Computed values

Formula; Space group; Case; Functional; Remark; Result; experiment
Li2BC; No. 187; -; DFT-r2SCAN; -; calculated bandgap energy 0.0 eV; -
Bi12ThO20; No. 197; -; DFT-r2SCAN; -; electron effective mass m* 0.51 m0; -
Li4(BH4)Cl3; No. 9; -; PBEsol, for one domain at 0 K; -; magnitude of the longitudinal piezoelectric coefficient d33 along c 26.1 pC/N; -
Sr2Pb; Pnma; temperature: 300; Boltzmann equation in PET-MAD, on a structure that the potential relaxed and DFT didn't; -; "coherence fraction κC/κL at 300 K (MLIP, BTE) 9 %; four-phonon scattering rate normalized to the total rate for heat-carrying phonons at 300 K (BTE with MLP force constants) 8 %; Λ50 at 300 K (phonon BTE, MLIP) 16.4 nm"; -
Pb2HgO2Cl2; No. 12; -; rev-vdW-DF2; -; ΔHf -1.1 eV/atom; -
Ce2ON2; No. 164; -; DFT-HSE06; -; calculated bandgap energy 2.1 eV; -
Nd3CuSnS7; No. 173; -; DD-r2SCANH; 4f levels left out; calculated bandgap energy 3.0 eV; -
RbAu(IO3)4; C2; -; DFT-r2SCAN; -; ΔHf -0.5 eV/atom; -
K2AcNb2O7; I4/mmm; -; DFT-r2SCAN; -; ΔHf -3.0 eV/atom; -
thorium titanate; No. 12; temperature: 300; DFT-r2SCAN; -; "phonon thermal conductivity κph in the direction where it is highest, from the Boltzmann equation with r2SCAN at 300 K 5.08 W m-1 K-1; average LTC at 300 K excluding isotope scattering, from r2SCAN Boltzmann transport calculations 3.95 W m-1 K-1; four-phonon scattering fraction for heat-carrying modes at 300 K from the Boltzmann transport equation with r2SCAN 16 %; phonon MFP at 50% of cumulative κL at 300 K from the Boltzmann transport equation with r2SCAN 22.5 nm"; -
CuIn; No. 194; -; DFT-r2SCAN; -; ΔHf 0.0 eV/atom; -
platinum ditelluride; No. 14; -; r2SCAN+D4; -; average volume per atom 25 Å³ per atom; PtTe2 (P-3m1): volume = 24.43 Å³/atom (diffraction)
RbSnSb; No. 186; -; r2SCAN+rVV10; -; average volume per atom 38 Å³ per atom; -
CaGeSe2; Pm; -; r2SCAN+rVV10; -; ΔHf -1.3 eV/atom; -
Na4Sb(PO4)3; R32; -; DFT-HSE06; -; calculated bandgap energy 5.0 eV; -
LaMg2Al; No. 216; -; DFT-r2SCAN; -; magnetization M 0.0 μ_B/atom; -
PdSiSe; No. 198; -; r2SCAN+rVV10; -; calculated bandgap energy 0.4 eV; -
LiPd2Cu; No. 123; -; DFT-PBEsol; -; average volume per atom 13 Å³ per atom; -
SrRu2Sb2; No. 139; -; DFT-PBEsol; -; "ω_log 12.4 meV; twice the first moment of the Eliashberg function α²F(ω) 51 meV²"; -
Mg7Bi; P-3m1; -; DFT-r2SCAN; -; magnetization M 0.0 μ_B/atom; -
Zr2BN; Cmcm; -; r2SCAN, fully quasi-harmonic; -; orientationally averaged coefficient of linear thermal expansion αL at 300 K from fully quasiharmonic r²SCAN calculations 5.8 ppm/K; -
ZrNbSb; No. 139; -; DFT-r2SCAN; -; "hyperbolic window width ΔE 0.00 eV; smallest principal plasma frequency ħω_p 2.82 eV"; -
CaCu; Pm-3m; -; DFT (LDA); -; "crystal density 4.30 g cm⁻³; N(EF) 0.71 per eV per atom"; CaCu (α, Pnma): density = 3.52 g/cm³ (X-ray diffraction)
LiBe2F5; C2; -; DFT-r2SCAN; -; "crystal density 2.31 g cm⁻³; energy above the convex hull of competing phases 63 meV per atom; cohesive energy 5.06 eV/atom"; -
β-Ga2O3; C2/m; -; G0W0@r2SCAN; -; "smallest vertical quasi-particle gap at the G₀W₀ level with an r²SCAN reference 5.00 eV; r2SCAN-based G0W0 direct–fundamental gap difference 0.09 eV"; smallest direct gap = 4.9 eV (β, ARPES)
Na3Cu3P2; P-3m1; -; r2SCAN+rVV10; -; "frequency of the lowest Γ-point optical mode -94 cm⁻¹; highest Γ-point phonon frequency including LO–TO splitting 417 cm⁻¹"; -
LiZnP; F-43m; -; DFT-HSE06; -; calculated minimum vertical gap between the valence and conduction bands 2.57 eV; -
LiNbMoO6; No. 146; -; DFT-r2SCAN; -; calculated bandgap energy 2.6 eV; -
2H-molybdenum ditelluride; No. 194; -; r2SCAN+D4; -; electron effective mass m* 0.58 m0; -
zinc-blende ZnS; -; -; DFT-r2SCAN; -; electron effective mass m* 0.20 m0; electron mass = 0.34 m_e (cubic)
LiNiSb; No. 216; -; DFT-r2SCAN; -; ΔHf -0.4 eV/atom; -
BiSF; Pmn21; -; vdW-DF-cx; -; magnetization M 0.0 μ_B/atom; -